We ran DFT (PBE) on Hf2CN in R-3m and found that its lowest optical phonon frequency at Γ (imaginary shown as negative) is 124.7 1/cm.

We ran PET-OMat-S (machine-learned potential) on ordered Ta₀.₅Nb₀.₅C in R3̄m, #166 and found that its atomic volume is 11.3 Å^3/atom.

We ran BLYP on HfWO₄ in Cmmm, #65 (-0.5% (001) biaxial strain) and found that its DOS near EF (about ±0.2 eV) is 0.829 states/eV per atom, its strain energy Es is 0.695 meV per atom and its average in-plane stress (tensile positive) is -1.537 GPa.

When Ti₃TlC in Pm3̄m, #221 is calculated with optB88-vdW, the atomic volume is 15.5 Å^3/atom.

When Ge₅SnSiC₅ in Pm, #6 (+1% strain applied along the [010] axis) is calculated with DFT (PBEsol), the DOS near EF (about ±0.4 eV) is 0.136 states/eV per atom, the strain energy Es is 1.016 meV per atom and the axial stress under uniaxial loading (tensile positive) is 2.419 GPa.

When CeRu2Si2 in I4/mmm (-3% uniaxial strain along [100]) is calculated with DFT (PBEsol) (remark: doubtful), the net spin moment is 0.00 μB per atom.

We ran DFT-LDA on SrPbAsI in Pmm2, #25 (2 GPa) and found that its atomic volume is 39.5 Å^3/atom.

We ran DFT (PBEsol) on ordered CsSn₀.₅Ge₀.₅I₃ in P4/m, #83 (-1% strain applied along the [100] axis) and found that its c is 6.111 Å, its crystallographic density Dx is 4.737 g/cm³, its nearest-neighbor distance averaged over all atoms is 3.160 Å, its shortest bond length from Ge to its first coordination sphere is 2.924 Å, its maximum first-shell Ge–neighbour separation r_max is 3.055 Å and its average transverse strain is 0.324 %.

We ran r2SCAN meta-GGA on gallium(III) antimonide (GaSb) and found that its atomic volume is 28.8 Å^3/atom.

We ran r2SCAN+SOC on Y₄AgHg₂In in R3̄m, #166 (remark: doubtful: it includes the strain energy of another functional's geometry) and found that its heat of formation is -0.59 eV atom⁻¹.

We ran PBE+U on Cu₂SbFe₃O₈ in R3̄m, #166 and found that its heat of formation is -1.46 eV atom⁻¹.

We ran DFT (PBEsol) on Bi2O2Se in I4/mmm (+1.6% biaxial strain in the (110) plane) and found that its strain energy Es is 4.473 meV per atom and its average in-plane stress (tensile positive) is 2.533 GPa.

We ran PET-MAD-S 1.6 (machine-learned potential) on Hf₄NbN₅ in I4/mmm, #139 and found that its elastic tensor component C44 is 54.73 GPa, its Poisson's ratio (Voigt–Reuss–Hill average) is 0.302, its longitudinal acoustic velocity (polycrystalline average) is 5.420 km/s, its speed of sound (shear waves, polycrystal) is 2.885 km/s and its Debye characteristic temperature from elastic data is 425.3 K.

We ran r2SCAN+rVV10 on SnGeO₃ in C2/m, #12 (-0.75% (001) biaxial strain) and found that its atomic volume is 13.4 Å^3/atom.

We ran r2SCAN meta-GGA on γ-lanthanum metal (4 GPa) and found that its atomic volume is 33.7 Å^3/atom. Experimentally, La (Fm-3m) at ambient pressure has a volume of 37.13 Å³/atom (diffraction).

We ran DFT (PBEsol) on WCr₃Al₂C₂ in P3m1, #156 and found that its DOS near EF (about ±0.2 eV) is 0.791 states/eV per atom.

We ran GW (G₀W₀@PBE) on c-boron monophosphide and found that its calculated direct gap Eg,dir is 4.331 eV. Experimentally, BP (F-43m) has a smallest direct gap of 4.25 eV (film, photo- and electroreflectance).

We ran DFT (PBEsol) on barium tin tetrafluoride (BaSnF₄) in R3̄m, #166 (cell parameters taken from SrSnF₄) and found that its nearest-neighbor distance averaged over all atoms is 2.444 Å and its average Ba-site bond length (8 nearest neighbors) is 2.553 Å.

When Fe₉PtPdNi in Amm2, #38 (-1.5% (100) biaxial strain) is calculated with DFT (PBEsol), the net spin moment is 2.02 μB per atom.

When In₂PCl in P6̄m2, #187 is calculated with rev-vdW-DF2, the heat of formation is -0.26 eV atom⁻¹.

We ran DFT (PBEsol) on ZrHfSiGe in Pmm2 (on the lattice of ZrVSiGe) and found that its DOS near EF (about ±0.2 eV) is 0.319 states/eV per atom.

We ran DFT (PBE) on GaSc₂N₃ in P3̄m1, #164 and found that its atomic volume is 10.9 Å^3/atom.

When Sr₂TiSnO₆ in P4mm, #99 is calculated with MACE-MPA-0 (machine-learned potential), the atomic volume is 13.1 Å^3/atom.

We ran revPBE on B2 NbRu in Pm-3m (on the lattice of HfRu) and found that its DOS near EF (about ±0.2 eV) is 1.838 states/eV per atom and its average Fermi velocity is 2.811 10⁵ m/s.

We ran DFT (PBEsol) on Cu₂CdSiSe₄ in I4̄, #82 (under uniaxial strain of +1.5% in the [001] direction, other dimensions fixed) and found that its calculated Eg is 0.36 eV.

When CsFeS2 in Immm (+0.5% uniaxial strain along [010]) is calculated with r2SCAN meta-GGA, the mh* (harmonic average over directions) is 1.370 m_0, the maximum local spin moment is 3.269 μB, the strain energy Es is 0.089 meV per atom and the axial stress under uniaxial loading (tensile positive) is 0.188 GPa.

When tin monocarbide (SnC) in P6₃mc, #186 (+2% (0001) biaxial strain) is calculated with GLLB-SC, the mh* (harmonic average over directions) is 0.200 m_0.

When SnPtS₄ in P2/m, #10 (+1% (001) biaxial strain) is calculated with PET-OMAD-S+D3(BJ) (machine-learned potential), the strain energy Es is 1.334 meV per atom and the average in-plane stress (tensile positive) is 1.082 GPa.

We ran r2SCAN meta-GGA on BaTiO3 in Amm2 and found that its atomic volume is 13.1 Å^3/atom. Experimentally, it has a volume of 12.85 Å³/atom (diffraction).

We ran SevenNet-l3i5 (machine-learned potential) on PbFCl-type CaFCl and found that its elastic tensor component C44 is 27.20 GPa, its Poisson's ratio (Voigt–Reuss–Hill average) is 0.290, its longitudinal acoustic velocity (polycrystalline average) is 5.003 km/s, its speed of sound (shear waves, polycrystal) is 2.723 km/s and its Debye characteristic temperature from elastic data is 346.5 K.

When Ti2Sn3O10 in Cmmm is calculated with rigid-ion Morse (force field), the atomic volume is 11.3 Å^3/atom.

When ordered Zr₀.₂₅Hf₀.₇₅N in Cmmm, #65 is calculated with PET-OMat-S (machine-learned potential), the heat of formation is -1.81 eV atom⁻¹.